## SnGe3 (P3m1), -1.2% [0001] uniaxial strain
PET-OMAD-S (machine-learned potential) results
volume: 25.5 Å³ per atom

## WSeTe, sheet
PBEsol results
remark: doubtful
ionization potential: 5.34 eV

## KCO2 (Pbam), +1.5% shear deformation between [010] and [001]
PET-OMat-S (machine-learned potential) results
energy relative to the unstrained cell: 0.070 meV/atom
shear stress: 0.088 GPa

## W2MoO9 (Cmmm), -0.8% [001] uniaxial strain
PBE results
volume: 15.2 Å³ per atom

## AuCu2I3 (P3m1), +2.4% [11-20] uniaxial strain
GLLB-SC results
hole mass (harmonic mean over directions): 0.438 m_e

## HfCr4C5 (R-3m)
PET-OMat-S (machine-learned potential) results
energy of formation: -0.03 eV per atom

## MgPb2O3 (P4mm)
LDA results
volume: 17.1 Å³ per atom

## Zr2S3Se (P3m1)
r2SCAN results
remark: doubtful: it includes the strain energy of another functional's geometry
energy of formation: -1.73 eV per atom

## LiAg7 (Fm-3m), +1.6% [110] uniaxial strain
r2SCAN results
density of states within about 0.2 eV of the Fermi level: 0.256 states/eV per atom

## FePt2Pd (P4/mmm), in the unit cell of FePt2Ni
PBEsol results
density of states within about 0.2 eV of the Fermi level: 1.123 states/eV per atom
mean Fermi velocity: 3.231 10⁵ m/s
spin polarisation near the Fermi level: -37.08 %
largest spin moment on one atom: 3.049 μB

## InGa3Al4N8 (Cm)
MACE-MPA-0 (machine-learned potential) results
energy of formation: -0.89 eV per atom

## B2 MgSc, +1% [110] uniaxial strain
PBEsol results
remark: without LO-TO splitting
top optical phonon: 267 cm⁻¹

## BaAl4 (I4/mmm), P = 4 GPa
PET-OMat-S (machine-learned potential) results
volume: 22.2 Å³ per atom

## Sn5CdO6 (Pmm2), biaxially strained by +1% in the (001) plane
LDA results
remark: doubtful
density of states within about 0.4 eV of the Fermi level: 0.124 states/eV per atom

## Hf2TiVO8 (Cm)
r2SCAN results
shortest distance from V to its first shell of neighbours: 1.752 Å
longest distance from V to its first shell of neighbours: 2.166 Å

## W
PBE results
volume: 16.1 Å³ per atom
lab value: volume = 15.85 Å³/atom (298 K, diffraction)